crystal	symmetry	case	theory	remark	result	measured
VSiC₂	P3m1, No. 156	Ga_Si, 1-in-9 replacement	DFT (PBE)	doubtful	mean distance between the dopant and its 4 nearest neighbours 2.047 Å	-
Ca4PSbO	I4mm	-	DFT (PBEsol)	-	hole effective mass (harmonic mean over directions) 0.325 mₑ; Voigt–Reuss–Hill shear modulus 38.28 GPa; VRH Young's modulus 93.35 GPa; C11 118.2 GPa; C12 30.30 GPa	-
tin oxide (SnO₂)	P3₂21, No. 154	(0001) slab, film thickness 12.8 Å	DFT (r2SCAN)	-	ionization energy 7.74 eV	SnO2 (P42/mnm): ionisation energy 8.6 eV
WMo6	C2/m	-	PET-MAD-S 1.6 (machine-learned potential)	-	bulk elastic modulus 182 GPa	-
Na₂SbPN₄	I4̄, No. 82	-	DFT (PBEsol)	-	effective mass of electrons 0.40 mₑ	-
TiGeSi (110)	F222, No. 22	film thickness 6.4 Å	DFT (PBEsol)	-	average DOS within approximately ±0.2 eV of the Fermi level 0.508 states/eV per atom	-
marcasite FeTe₂ (001)	Pnnm, No. 58	film thickness 7.7 Å	DFT (PBEsol)	-	mean nearest-neighbor separation 2.428 Å; distance between the top and bottom atomic planes of the slab 5.735 Å; minimum nearest-neighbour distance 2.403 Å	-
tungsten chromium phosphide (WCr₂P₃)	P6̄m2, No. 187	Fe_Cr, 1-in-8 replacement	DFT (PBEsol)	-	substitutional energy 0.49 eV	-
BiSbSeTe₂	R3m, No. 160	2D form, layer number N = 1	PBEsol+D3	doubtful	ionization energy 5.19 eV	-
BeNi₃Al₂ intermetallic	Cmmm, No. 65	neutral Be_Ni (12-fold site), 24 atoms per supercell, pure elements as reference	PET-OMat-S (machine-learned potential)	-	defect formation energy 1.08 eV	-
SiO₂	-	thin film exposing the (110) face, with a thickness of about 12 Å	DFT (PBE)	-	lattice parameter a 5.068 Å; unit cell dimension b 12.48 Å; mean nearest-neighbor separation 1.606 Å; z_max − z_min of the atomic positions 11.91 Å	-
Cd₂P₃Cl (001)	C2/c, No. 15	film thickness 11.3 Å	DFT (PBE)	-	conduction band minimum below the vacuum level 4.94 eV	-
barium silicide (Ba₃Si₄)	P4₂/mnm, No. 136	-	PBEsol+D3(BJ)	doubtful: it includes the strain energy of another functional's geometry	ΔEf -0.54 eV/atom	formation enthalpy -354.9 kJ/mol (powder, Knudsen effusion vapour pressures)
2H-TaS₂	-	2D form, 4-layer-thick film	WC	-	work function 6.04 eV	TaS2 (P63/mmc): work function 5.6 eV
orthorhombic perovskite CaMnO₃ (100)	-	film thickness 8.0 Å	DFT-LDA	not the ground state; doubtful: it includes the strain energy of another functional's geometry	E_surf 1.44 J/m^2	-
ordered Mg₀.₅Zn₀.₅O	Pmn2₁, No. 31	Mn_Zn, 1-in-8 replacement	DFT (PBE)	-	substitutional energy 0.24 eV	-
tantalum tungsten sulfide (TaWS₄)	-	2D form	WC	-	work function 5.86 eV	-
marcasite-type NiAs₂	-	-	DFT (r2SCAN)	-	calculated energy gap 0.00 eV	band gap 0.05 eV (β, rammelsbergite, marcasite type, ceramic, approximate thermal gap from 400-500 K data, sintered sample, resistivity versus temperature)
chromium molybdenum nitride (CrMoN₂)	P6₃/mmc, No. 194	(101̄0) slab, film thickness 7.2 Å	DFT (PBE)	doubtful	E_surf 2.05 J/m^2	-
AlBSb2	R3m	-	PET-MAD-S 1.6 (machine-learned potential)	-	average volume per atom 23.6 A^3/atom	-
FeVS₂Te₂	Cm, No. 8	2D form, layer number N = 1	PBE+D3(BJ)	doubtful	work function 4.14 eV	-
MnFe intermetallic	Pm3̄m, No. 221	neutral Fe_Mn, 32-atom host supercell, Fe-rich regime	PET-OMat-S (machine-learned potential)	-	defect formation energy 0.06 eV	-
niobium nitride (Nb₄N₅)	I4/m, No. 87	-	DFT (PBE)	-	average DOS within approximately ±0.4 eV of the Fermi level 0.242 states/eV per atom	-
InGa₂P₂As	Imm2, No. 44	-	DFT (PBEsol)	-	lattice parameter a 3.977 Å; unit cell dimension b 3.994 Å; c-axis length 17.07 Å	-